Simulation summary

We ran LAK on hexagonal-diamond germanium (+2.4% biaxial strain in the (0001) plane) (remark: without LO-TO splitting) and found that its highest zone-center phonon frequency is 284 cm-1. When unstrained Ge (4-layer polytype, P63/mmc) is measured, the highest zone-centre phonon is 299 cm⁻¹ (powder, Raman).
We ran PW91 on spinel MgGa2O4 (space group Fd-3m) (+1.5% biaxial strain in the (001) plane) and found that its calculated band gap is 3.56 eV.
When MnCoB2 (space group Pmn21) (+0.5% uniaxial strain along [100]) is calculated with DFT-LDA, the net magnetic moment is 0.49 μB/atom. In the lab, unstrained Co0.5Mn0.5B (alloy, Pnma) shows a saturation moment per atom of 0.4245 μB (VSM).
We ran DFT-LDA on Sc2BiAlO6 (space group P-6m2) (at 16 GPa) and found that its volume is 11.5 Å³/atom.
When ZrOS (space group P3m1) is calculated with HSE06@PBE, the calculated smallest direct gap is 3.462 eV.
We ran GGA-PBEsol on PTO (PbTiO₃) (space group Amm2) (+1.5% biaxial strain in the (001) plane, other dimensions held) and found that its calculated smallest direct gap is 2.501 eV.
We ran GGA-PBE on the palladium platinum germanide PdPtGe₂ (space group P4mm) (started as Pmm2) and found that its formation energy is -0.37 eV/atom.
When the barium zirconium tin oxide Ba₂ZrSnO₆ (space group Fm3̄m) is calculated with RPBE, the volume is 15.4 Å³/atom.
When the tantalum molybdenum oxide Ta₂Mo₂O₁₁ (space group R3̄m) is calculated with DFT-LDA, the calculated band gap is 2.46 eV.
When rock salt yttrium monoselenide (space group Fm3̄m) (+1.2% biaxial strain in the (001) plane) is calculated with DFT-LDA, the density of states within about 0.2 eV of the Fermi level is 0.486 states/eV per atom, the mean Fermi velocity is 8.498 10⁵ m/s, the energy relative to the unstrained cell is 4.676 meV/atom and the mean in-plane stress, positive in tension is 2.805 GPa.
We ran GFN1-xTB (tight binding) on GeSi₂N₄ (space group P2₁/m) (+2% uniaxial strain along [010], other dimensions held) and found that its mean electron effective mass is 0.95 m_e.
We ran GGA-PBE on TiWO5 (space group Pmn21) (on the lattice of HfWO5) and found that its calculated band gap is 1.09 eV.
We ran r²SCAN on niobium mononitride (NbN) (space group I4₁md) and found that its volume is 10.9 Å³/atom. In the lab, NbN (Fm-3m) shows a volume of 10.47 Å³/atom (diffraction).
When PtPdTeSe₃ (space group Pc) (+1% biaxial strain in the (001) plane) is calculated with rev-vdW-DF2, the lattice constant a is 7.564 Å, the lattice constant b is 6.024 Å, the lattice constant c is 6.072 Å, the density is 7.995 g/cm³, the mean distance to the nearest neighbour is 2.491 Å and the shortest distance from Te to its first shell of neighbours is 2.590 Å.
When wurtzite zinc sulphide is calculated with PET-OMAD-S (machine-learned potential), the volume is 19.2 Å³/atom. Experimentally, it has a volume of 19.81 Å³/atom (diffraction).
We ran PW91 on the Na-Zn compound NaZn₂ (space group P6/mmm) (at 4 GPa) and found that its volume is 17.0 Å³/atom.